First-principles data

Ti$_{6}$ON$_{2}$ [P$\bar{3}$1m, No. 162] by r2SCAN meta-GGA => energy of formation -1.6 eV/atom
KNdW$_{2}$O$_{8}$ [C2/m, No. 12] by HSE06 hybrid DFT => energy of formation -2.6 eV/atom
BaTi$_{2}$O$_{5}$ [Pnma, No. 62] by r2SCAN meta-GGA => energy of formation -3.4 eV/atom
YCoSn [Pnma, No. 62], treated as non-magnetic by r2SCAN meta-GGA => energy of formation -0.4 eV/atom
Mo$_{3}$Te$_{3}$Se [R$\bar{3}$, No. 148] by r²SCAN+rVV10 => energy of formation -0.4 eV/atom
LiBeAs [P4/nmm, No. 129] by r²SCAN+rVV10 => energy of formation -0.6 eV/atom
Tb$_{7}$Cu$_{2}$Te$_{2}$ [Imm2, No. 44] by HSE06 hybrid DFT => energy of formation -0.7 eV/atom
Li4Mg3Bi [Im-3m] by r²SCAN+rVV10 => energy of formation -0.2 eV/atom
HfAl$_{4}$C$_{4}$ [P$\bar{3}$m1, No. 164] by r2SCAN meta-GGA => energy of formation -0.4 eV/atom
YAu$_{8}$Al$_{4}$ [I4/mmm, No. 139] by r2SCAN meta-GGA => energy of formation -0.5 eV/atom
Cs2P2S6 [Immm] by r²SCAN+rVV10 => energy of formation -0.9 eV/atom
Bi4Te2S [R-3m] by DFT-LDA => energy of formation -0.2 eV/atom
Bi$_{2}$S$_{3}$ [R$\bar{3}$m, No. 166] by r²SCAN+D4 => energy of formation -0.4 eV/atom; vs experiment: Bi2S3 (Pnma): formation enthalpy = -143.1 kJ/mol (298 K, tabulated standard enthalpy of formation)
alpha″-Fe$_{8}$N by r2SCAN meta-GGA => energy of formation -0.1 eV/atom; vs experiment: Fe8N (phase not stated): formation enthalpy = -11.286 kJ/mol (298 K)
Bi$_{2}$Te [P$\bar{3}$m1, No. 164] by HSE06+D3 => energy of formation -0.1 eV/atom
CuIn$_{2}$PSe$_{2}$ [I$\bar{4}$m2, No. 119] by HSE06 hybrid DFT => energy of formation -0.5 eV/atom
RbBS2 [R-3c] by r2SCAN meta-GGA => energy of formation -1.0 eV/atom
EuGd$_{2}$Se$_{4}$ [I$\bar{4}$2d, No. 122] by r2SCAN meta-GGA => energy of formation -2.2 eV/atom
Li2Cu3 [I4/mmm] by r2SCAN meta-GGA => energy of formation 0.0 eV/atom
SbPO$_{4}$ [P2$_{1}$/c, No. 14] by vdW-DF-cx => energy of formation -1.9 eV/atom
Ti5TaC6 [C2/m] by r2SCAN meta-GGA => energy of formation -1.0 eV/atom
Ca$_{2}$Ge$_{7}$O$_{16}$ [P$\bar{4}$b2, No. 117] by HSE06 hybrid DFT => energy of formation -2.0 eV/atom
AgHg$_{2}$BSe$_{4}$ [I$\bar{4}$, No. 82] by r²SCANh => energy of formation -0.2 eV/atom
rock salt PbTe by rev-vdW-DF2 => energy of formation -0.4 eV/atom; vs experiment: formation enthalpy = -70.7 kJ/mol (298 K)